First-principles data

r2SCAN+SOC predicts that MoV8 (100) (I4/mmm) (17.9 Å film) has a vacuum work function of 3.74 eV.
mBEEF predicts that the (11-20) surface of BaHfAs2 (R-3m) (10.0 Å film) has a vacuum work function of 3.40 eV.
DFT-PBEsol predicts that iron on the copper site in AgCuMg (P4/nmm) (1 in 8) has an electronic density of states near the Fermi level (within about 0.4 eV) of 0.381 states/eV per atom, a spin polarization ratio near the Fermi energy of -20.78 %, a net μ_spin per cell of 2.371 μ_B and a max. atomic spin moment ms of 2.498 μ_B.
r2SCAN+D3(BJ) gives neutral antisite selenium on the sulfur sublattice (site 3 of 7) in HfS7SeZr3 (P3m1) (36-atom cell) an average outward displacement of the defect's nearest neighbors of 0.043 angstrom and a maximum host-atom displacement of 0.049 angstrom.
DFT (r2SCAN) predicts that InLa2Ni2 (100) (P4/mbm) (7.5 Å film) has a mean nearest-neighbour (NN) spacing of 2.591 angstrom, a slab thickness between the outermost nuclei of 6.581 angstrom and a minimum nearest-neighbour distance of 2.443 angstrom.
DFT (r2SCAN) predicts that BiMgRb (100) (P4/nmm) (9.9 Å film) has an E_vac − E_CBM of 2.48 eV.
DFT (r2SCAN) gives Co2GaNb2Sb (110) (I-42d) (4.1 Å film) an E_surf of 2.15 J/m^2.
DFT (r2SCAN) gives AsIn6P4Sb (Pm) a mixing enthalpy with respect to Pmm2 In3P2As and Pmm2 In3P2Sb of 1.186 meV/atom.
AM05 predicts that Al substituting for Cd (site 4 of 4) in MgCd2S3 (P3m1) (1 in 12) (remark: doubtful: it includes the strain energy of another functional's geometry) has a substitutional energy of 0.11 eV.
TASK gives LiS2Sn (10-10) (R-3m) (5.4 Å film) a calculated band gap of 0.00 eV.
BEEF-vdW gives Hg2Se2TeZn (P1) (remark: doubtful: it includes the strain energy of another functional's geometry) a mixing enthalpy with respect to P31m Hg3Se2Te and P31m Zn3Se2Te of 5.925 meV/atom.
CHGNet 0.3.0 (machine-learned potential) predicts that BCo2 (I4/mcm) has a mean atomic volume of 8.7 Å³ per atom. As measured, it has a volume of 8.85 Å³/atom (diffraction).
DFT (r2SCAN) predicts that the (100) surface of In5P2As3 (I-4m2) (4.2 Å film) has an E_vac − E_CBM of 3.48 eV.
r2SCAN+D4 gives AlAs6Ga2In3 (C2) a calculated largest Eg near the Fermi energy of 0.673 eV and a calculated occupied-unoccupied gap of 0.673 eV.
DFT-PBEsol predicts that indium on the gold site in AuPd2Pt (C2/m) (1 in 9) has an electronic density of states near the Fermi level (within about 0.4 eV) of 1.213 states/eV per atom.
BLYP predicts that La4CuPdSn8 (Cm) (remark: doubtful: it includes the strain energy of another functional's geometry) has a mixing enthalpy with respect to Amm2 La2CuSn4 and Amm2 La2PdSn4 of -3.734 meV/atom.